{"compound": "In2GaP3", "space_group": "Imm2", "system": "-1.6% uniaxial strain along [001]", "method": "r2SCAN", "mean atomic volume [Å³ per atom]": 23.7}
{"compound": "YInN2", "space_group": "R-3m", "method": "r2SCAN", "mean atomic volume [Å³ per atom]": 13.6}
{"compound": "PbSiGe2", "space_group": "P3m1", "system": "-2.4% uniaxial strain along [1-100]", "method": "MACE-MPA-0 (machine-learned potential)", "mean atomic volume [Å³ per atom]": 26.3}
{"compound": "BiTiO3", "space_group": "R-3c", "method": "PBE", "mean atomic volume [Å³ per atom]": 12.5}
{"compound": "HfZrO4", "space_group": "Pmmn", "system": "+1% biaxial strain in the (001) plane", "method": "PBEsol", "mean atomic volume [Å³ per atom]": 11.1}
{"compound": "Co3PbN", "space_group": "Pm-3m", "method": "r2SCAN", "remark": "doubtful", "mean atomic volume [Å³ per atom]": 12.0}
{"compound": "SrGa2ZrO6", "space_group": "R32", "method": "MACE-MPA-0 (machine-learned potential)", "mean atomic volume [Å³ per atom]": 11.5}
{"compound": "Ag2PdAl", "space_group": "F-43m", "method": "PET-MAD-S 1.6 (machine-learned potential)", "mean atomic volume [Å³ per atom]": 15.9}
{"compound": "AuPdIn8", "space_group": "C222", "method": "MACE-MPA-0 (machine-learned potential)", "mean atomic volume [Å³ per atom]": 25.1}
{"compound": "Ge3C", "space_group": "R3m", "method": "GFN1-xTB (tight binding)", "mean atomic volume [Å³ per atom]": 18.6}
{"compound": "In4GaN5", "space_group": "Imm2", "method": "LDA", "mean atomic volume [Å³ per atom]": 14.4}
{"compound": "Pb2GaNbO6", "space_group": "P4/mmm", "system": "-0.5% biaxial strain in the (100) plane", "method": "PBEsol", "mean atomic volume [Å³ per atom]": 12.4}
{"compound": "TlSe-type TlS", "system": "at 2 GPa", "experimental value": "TlS (I4/mcm) at ambient pressure: volume = 25.76 Å³/atom (diffraction)", "method": "r2SCAN", "mean atomic volume [Å³ per atom]": 25.2}
{"compound": "SnSiO4", "space_group": "Imm2", "method": "MACE-MPA-0+D3(BJ) (machine-learned potential)", "mean atomic volume [Å³ per atom]": 20.5}
{"compound": "Ba2ZrSnO6", "space_group": "Fm-3m", "method": "MACE-MPA-0+D3(BJ) (machine-learned potential)", "mean atomic volume [Å³ per atom]": 14.7}
{"compound": "LaNbO4", "space_group": "P-4m2", "experimental value": "LaNbO4 (C2/c): volume = 13.95 Å³/atom (diffraction)", "method": "PBE", "mean atomic volume [Å³ per atom]": 12.8}
{"compound": "Ge8SSe4Te3", "space_group": "Pm", "method": "r2SCAN+rVV10", "mean atomic volume [Å³ per atom]": 25.2}
{"compound": "zinc-blende GaN", "space_group": "F-43m", "system": "-0.75% biaxial strain in the (001) plane", "experimental value": "unstrained GaN (P63mc): volume = 11.52 Å³/atom (diffraction)", "method": "Tersoff (force field)", "mean atomic volume [Å³ per atom]": 11.3}
{"compound": "PtNiSi2", "space_group": "P4mm", "system": "+2% uniaxial strain along [100]", "method": "PET-OMat-S (machine-learned potential)", "mean atomic volume [Å³ per atom]": 13.3}
{"compound": "Fe3Au", "space_group": "Pm-3m", "method": "PBEsol", "mean atomic volume [Å³ per atom]": 12.7}
{"compound": "MgNi3Mn4O12", "space_group": "Im-3", "method": "PBE+U", "mean atomic volume [Å³ per atom]": 9.7}
{"compound": "C", "space_group": "R-3m", "system": "started as R-3m (form 1)", "experimental value": "C (Fd-3m): volume = 5.67 Å³/atom (323 K, diffraction)", "method": "optB86b-vdW", "mean atomic volume [Å³ per atom]": 9.0}
{"compound": "Sr2TiSnO6", "space_group": "P4/mmm", "system": "at 6 GPa", "method": "rigid-ion Morse (force field)", "mean atomic volume [Å³ per atom]": 12.3}
{"compound": "LiIn", "space_group": "Fd-3m", "experimental value": "volume = 19.53 Å³/atom (diffraction)", "method": "MACE-MPA-0 (machine-learned potential)", "mean atomic volume [Å³ per atom]": 20.3}